orthorhombic PtSiS (Pbca, No. 61) / DFT (r2SCAN) / cell volume per atom 17 Å^3/atom
cubic BaLiF3 (Pm-3m, No. 221) / DFT (PBE) / calculated direct gap Eg^dir 6.67 eV [lab value: optical gap 10.08 eV (single crystal, VUV absorption edge)]
Li6NI3 (I4/m) / DFT (r2SCAN) / cell volume per atom 22 Å^3/atom
ZrSnCl6 (R-3) / G₀W₀@r2SCAN, before the exciton / calculated fundamental gap from G0W0 without electron–hole interaction 4.10 eV
monoclinic SnBiNa3O5 (C2/m, No. 12) / DFT (r2SCAN) / net magnetic moment μ 0.0 Bohr magnetons per atom
OsSbTe (P21/c) / r2SCAN+rVV10 / cell volume per atom 22 Å^3/atom
RuVO4 (Cm) / DFT (r2SCAN) / volumetric mass density 5.84 g/cm^3 / formation energy with respect to competing phases 9 meV atom⁻¹ / E_coh 5.63 eV atom⁻¹ / DOS at EF 0.20 per eV per atom
rhombohedral WMnMg2O6 (R3, No. 146) / r2SCAN+U / formation energy from the elements -2.5 eV atom⁻¹
monoclinic CdThFr2Po4 (C2, No. 5) / r2SCAN+rVV10 / calculated direct gap Eg^dir 1.49 eV
monoclinic V2F5 (C2, No. 5) / r2SCAN+U / volumetric mass density 3.86 g/cm^3 / DOS at EF 0.223 per eV per atom
cubic Co2RbO6 (Fd-3m, No. 227) / DFT (r2SCAN) / cell volume per atom 12 Å^3/atom
trigonal Zr5O (P-3, No. 147) / DFT (r2SCAN) / formation energy from the elements -1.0 eV atom⁻¹